DFT results

tetragonal Al₄InPSb₄ (#82), external pressure of 1 GPa; BLYP+D3; theoretical energy band gap: 1.17 eV
hexagonal HgKRbSb (#187); hybrid DFT (HSE06); theoretical energy band gap: 0.00 eV
trigonal BiSnTe₃ (#162); DFT (LDA); theoretical energy band gap: 0.00 eV
tetragonal Al₃Fe₄Mn (#123), uniaxial [001] strain of +2%, laterally clamped; DFT (LDA); theoretical energy band gap: 0.00 eV
Si5Ge6C (P3m1), -1.5% uniaxial strain along [0001]; SCAN; theoretical energy band gap: 0.00 eV
D019 Co₃Mo (#194); hybrid DFT (HSE06) (remark: doubtful); theoretical energy band gap: 0.00 eV
rhombohedral SbSi (#160); r²SCAN+rVV10; theoretical energy band gap: 0.28 eV
hexagonal B₂Ti, +3.6% uniaxial strain parallel to [112̄0]; hybrid DFT (HSE06); theoretical energy band gap: 0.00 eV; vs experiment: unstrained B2Ti (P6/mmm): band gap 0 eV (a metal, no gap)
trigonal AlAsIn₃P₃ (#156), under biaxial strain of -1.5% in the (0001) plane; hybrid DFT (HSE06); theoretical energy band gap: 1.38 eV
trigonal Mo₄NiRu (#156); vdW-DF-cx; theoretical energy band gap: 0.00 eV
InGa3Al4N8 (P3m1); GLLB-SC; theoretical energy band gap: 2.59 eV
Hf3NbSe8 (P-6m2); M06-SX; theoretical energy band gap: 0.00 eV
rhombohedral As₂GeTe₄ (#166), -1% uniaxial strain parallel to [112̄0]; evGW0@r²SCAN (remark: doubtful); theoretical energy band gap: 0.21 eV
bromoform (CHBr3) (P63), at 3 GPa; DD-RSH-CAM; theoretical energy band gap: 6.07 eV
rhombohedral NbSSe (#166); HSE06+D3(BJ); theoretical energy band gap: 0.00 eV
SnIn2Se2Te2 (I-4m2); hybrid DFT (HSE06); theoretical energy band gap: 0.00 eV
orthorhombic SSeSn (#57); mBJ; theoretical energy band gap: 2.43 eV; vs experiment: SSeSn (alloy, P-3m1): band gap 1.59 eV (nanostructure, diffuse reflectance)
orthorhombic RhTa (#51); DFT-PBEsol; theoretical energy band gap: 0.00 eV; vs experiment: RhTa (phase not stated): band gap 0 eV (a metal, no gap)
trigonal Co₆NiTa₂V₂ (#156), under biaxial strain of -4.5% in the (0001) plane; HSEsol; theoretical energy band gap: 0.00 eV
ZrTa3Pt2Ge4 (Cm), +1% uniaxial strain along [001], other dimensions held; hybrid DFT (HSE06); theoretical energy band gap: 0.00 eV
GdFeO3-type BiNiO₃; DFT (r2SCAN); theoretical energy band gap: 0.00 eV; vs experiment: BiNiO3 (triclinic distorted perovskite, P-1): band gap 1.1 eV (powder, soft X-ray emission and absorption)
trigonal Pt₅S₃Se₆Te (#156), under biaxial strain of +0.75% in the (0001) plane; HSE06+D3(BJ); theoretical energy band gap: 0.00 eV
tetragonal AgAlCoTi (#119); r²SCAN+rVV10; theoretical energy band gap: 0.00 eV
trigonal SSe₇Sn₃Ta (#156), under biaxial strain of +1% in the (0001) plane; BEEF-vdW; theoretical energy band gap: 0.00 eV